Within r²SCAN+SOC, orthorhombic manganese tetraboride (Pnnm) is found to have an electronic density of states near the Fermi level (within about 0.2 eV) of 0.109 states/eV per atom, a largest on-site spin moment of 0.717 Bohr magnetons and a highest atom-resolved orbital moment mL in absolute value of 0.000 Bohr magnetons.
tetragonal Hf2Nb2CN3 (P4/mmm) was studied in HSE, where its electronic density of states near the Fermi level (within about 0.2 eV) equals 0.337 states/eV per atom.
Within PBEsol+SOC, tetragonal RuAu (P4/nmm) (on the lattice of NiAu) is found to have an electronic density of states near the Fermi level (within about 0.2 eV) of 0.923 states/eV per atom.
Within BLYP, TaNi2Al (Fm-3m) is found to have an electronic density of states near the Fermi level (within about 0.2 eV) of 0.605 states/eV per atom and a Fermi-surface average of vF of 3.611 10⁵ m/s.
cubic BeSiB (F-43m) was studied in HSE, where its electronic density of states near the Fermi level (within about 0.2 eV) equals 0.316 states/eV per atom and its Fermi-surface average of vF equals 10.95 10⁵ m/s.
Within GGA-PBEsol, monoclinic Ca3Cd2As4 (C2/m) (on the lattice of Ca3Cd2P4) is found to have an electronic density of states near the Fermi level (within about 0.2 eV) of 0.153 states/eV per atom.
orthorhombic InB3Sb2As2 (Amm2) was studied in optB88-vdW, where its electronic density of states near the Fermi level (within about 0.2 eV) equals 0.187 states/eV per atom.
Within AM05, quaternary Heusler MnCoNiSn (+1% biaxial strain in the (001) plane) is found to have an electronic density of states near the Fermi level (within about 0.2 eV) of 0.849 states/eV per atom, a Fermi-surface average of vF of 3.324 10⁵ m/s, a spin polarization ratio near the Fermi energy of -42.91 %, a largest on-site spin moment of 3.320 Bohr magnetons, an E_strained − E_unstrained of 0.119 meV atom⁻¹ and an average in-plane normal stress (+ tensile, − compressive) of 0.409 GPa.
Within r²SCAN+rVV10, tetragonal CuNi4AlP (P4/mmm) (on the lattice of PdNi4AlP) is found to have an electronic density of states near the Fermi level (within about 0.2 eV) of 0.421 states/eV per atom.
Within r²SCAN, tetragonal As3GaN4 (P-4m2) (remark: doubtful) is found to have an electronic density of states near the Fermi level (within about 0.2 eV) of 0.297 states/eV per atom.
Within vdW-DF-cx, tetragonal Hf3AuCu2 (P4/mmm) is found to have an electronic density of states near the Fermi level (within about 0.2 eV) of 1.147 states/eV per atom.
Within DFT-LDA, trigonal Cu2ZrAs2 (P-3m1) is found to have an electronic density of states near the Fermi level (within about 0.2 eV) of 0.162 states/eV per atom.
Sc2HfN (Immm) (+1.2% biaxial strain in the (001) plane) was studied in HSE, where its electronic density of states near the Fermi level (within about 0.2 eV) equals 0.463 states/eV per atom, its Fermi-surface average of vF equals 3.958 10⁵ m/s, its E_strained − E_unstrained equals 5.030 meV atom⁻¹ and its average in-plane normal stress (+ tensile, − compressive) equals 3.556 GPa.
orthorhombic Ru2Rh2Co (Immm) was studied in DFT-LDA, where its electronic density of states near the Fermi level (within about 0.2 eV) equals 1.229 states/eV per atom, its spin polarization ratio near the Fermi energy equals 3.11 % and its largest on-site spin moment equals 0.613 Bohr magnetons.
Li2AgSn (Fm-3m) (on the lattice of Rh2AgSn) was studied in HSE, where its electronic density of states near the Fermi level (within about 0.2 eV) equals 0.229 states/eV per atom and its Fermi-surface average of vF equals 12.61 10⁵ m/s.
Within HSE, HfTa2N (P4/nmm) is found to have an electronic density of states near the Fermi level (within about 0.2 eV) of 0.414 states/eV per atom.
Within HSE, CaAlNi4 (F-43m) (on the lattice of CaMgNi4) is found to have an electronic density of states near the Fermi level (within about 0.2 eV) of 0.478 states/eV per atom.
Within r²SCAN, monoclinic LuSc2S4 (C2/m) is found to have an electronic density of states near the Fermi level (within about 0.2 eV) of 0.295 states/eV per atom.
Within PBEsol+SOC, trigonal Ca2YS3 (P-3m1) is found to have an electronic density of states near the Fermi level (within about 0.2 eV) of 0.215 states/eV per atom.
Within GGA-PBEsol, orthorhombic HfRuNiZn (Pmmm) is found to have an electronic density of states near the Fermi level (within about 0.2 eV) of 0.199 states/eV per atom, a Fermi-surface average of vF of 4.458 10⁵ m/s, a Hill shear modulus of 79.25 GPa, a VRH-averaged elastic modulus E of 208.7 GPa, a polarization-averaged intraband plasma energy of 3.007 eV and a direction-averaged resistivity scaling figure of merit (ρ0λ) of 29.62 10⁻¹⁶ Ω m².
Within rSCAN, Zr2Al (I4/mcm) (+3% uniaxial strain along [100]) is found to have an electronic density of states near the Fermi level (within about 0.2 eV) of 1.097 states/eV per atom.
rhombohedral NbCo3Si4 (R3) was studied in HSE, where its electronic density of states near the Fermi level (within about 0.2 eV) equals 0.495 states/eV per atom.
Within rVV10, 1T-titanium ditelluride (+4.5% shear strain between [1-100] and [11-20]) is found to have an electronic density of states near the Fermi level (within about 0.2 eV) of 0.520 states/eV per atom, a Fermi-surface average of vF of 3.716 10⁵ m/s, an E_strained − E_unstrained of 4.656 meV atom⁻¹ and a shear stress τ of 1.246 GPa.
C15 TaV2 was studied in r²SCAN, where its electronic density of states near the Fermi level (within about 0.2 eV) equals 1.569 states/eV per atom.
Within revTPSS, hexagonal ScCo3B2 (P6/mmm) is found to have an electronic density of states near the Fermi level (within about 0.2 eV) of 0.545 states/eV per atom.
Within AM05, L12 Mn3Ge (Pm-3m) is found to have an electronic density of states near the Fermi level (within about 0.2 eV) of 1.216 states/eV per atom, a Fermi-surface average of vF of 1.412 10⁵ m/s, a spin polarization ratio near the Fermi energy of -52.64 % and a largest on-site spin moment of 2.382 Bohr magnetons. Measurements on it find an ordered moment of 0.87 μB (powder, for Mn, saturation magnetisation per Mn).
tetragonal LaEuPo2 (P4/mmm) (+1.5% shear strain between [001] and [100]) was studied in PBEsol+SOC, where its electronic density of states near the Fermi level (within about 0.2 eV) equals 0.721 states/eV per atom, its largest on-site spin moment equals 6.582 Bohr magnetons and its highest atom-resolved orbital moment mL in absolute value equals 0.147 Bohr magnetons.
tetragonal Ti3Se2 (I4/mmm) (on the lattice of Hf3Se2) was studied in HISS, where its electronic density of states near the Fermi level (within about 0.2 eV) equals 0.485 states/eV per atom.
Within SCAN+rVV10, hexagonal Mg4IrPtSi2 (P-6m2) is found to have an electronic density of states near the Fermi level (within about 0.2 eV) of 0.151 states/eV per atom.
Within optB88-vdW, tetragonal InAlSn2 (P4/mmm) is found to have an electronic density of states near the Fermi level (within about 0.2 eV) of 0.461 states/eV per atom and a Fermi-surface average of vF of 10.81 10⁵ m/s.
orthorhombic molybdenum diphosphide (Cmc2_1) (-1% biaxial strain in the (100) plane) was studied in HSE, where its electronic density of states near the Fermi level (within about 0.2 eV) equals 0.127 states/eV per atom, its E_strained − E_unstrained equals 4.090 meV atom⁻¹ and its average in-plane normal stress (+ tensile, − compressive) equals -4.581 GPa.
Within DFT-LDA, La2NiP2 (I4/mmm) is found to have an electronic density of states near the Fermi level (within about 0.2 eV) of 0.294 states/eV per atom.